Calculated properties

Al1 O6 Y3 (space group Cmc2$_1$) by evGW0 from r2SCAN -> smallest direct gap from eigenvalue self-consistent GW0 7.16 eV
O7 Sr2 Ta2 (space group Cmcm) by evGW0 from r2SCAN -> smallest direct gap from eigenvalue self-consistent GW0 5.40 eV [observed: band gap = 4.6 eV]